With PBEsol, we obtain for the Sb_{Si} defect in LaRu3Si2 (#191) (16.7% Sb substitution) a unit-cell edge length a of 5.752 Å, a unit-cell edge length c of 3.526 Å, a doped-site bond distance d_avg, averaged over the 6 nearest neighbours of 2.627 Å and a ΔV_atom/V_atom of 3.213 %.
With PBEsol, we obtain for ordered InP0.5As0.5 (#156) a unit-cell edge length a of 4.212 Å and a unit-cell edge length c of 20.78 Å.
With PBEsol, we obtain for the neutral Vac_{Ge} defect in C54 TiGe2 (#70) (supercell of 36 atoms) a density of electronic states g(E) within roughly 0.4 eV on either side of the Fermi level of 0.478 states/eV per atom.
Calculations on the neutral Cd_{i} defect in spinel CdAl2Se4 (pure-element reservoirs, 28-atom supercell) with PBE+D4 (remark: doubtful: it includes the strain energy of another functional's geometry) yield a defect formation energy of 2.03 eV.
With r2SCAN, we obtain for the Ga_{Al} defect in Sc2Al (#194) (1/12 substitution) an energy of substitution of -0.48 eV.
Calculations on the (010) surface of Al4P3As (Cm) (5.9 Å film) with PBEsol yield a ⟨d_NN⟩ of 2.355 Å, a distance between the top and bottom atomic planes of the slab of 4.476 Å and a separation of the closest pair of atoms of 2.320 Å.
With revTPSS, we obtain for a neutral Cu-on-Zr antisite in Zr3Cu2Zn (Fd-3m) (24-atom cell, from the pure elements) (remark: doubtful: it includes the strain energy of another functional's geometry) a defect formation energy of 0.54 eV.
Calculations on D019 Mg0.25Cd0.75 with PBE yield a density of electronic states g(E) within roughly 0.2 eV on either side of the Fermi level of 0.277 states/eV per atom.
Calculations on an ultrathin sheet of 3R-NbS2 (2-layer stack) with rev-vdW-DF2 yield a work function Φ of 6.31 eV.
With PBEsol, we obtain for the (110) surface of B2 CoFe (Pm-3m) (4.0 Å film) a γ_surf of 2.60 J m⁻².
Calculations on B1 AgCl with MACE-MPA-0 (machine-learned potential) yield an average volume per atom of 22.3 A^3/atom. In the lab, it shows a volume of 21.33 Å³/atom (diffraction).
Calculations on the (100) facet of ZrGa3 (#139) (7.7 Å thick film) with LDA yield a density of electronic states g(E) within roughly 0.2 eV on either side of the Fermi level of 0.671 states/eV per atom.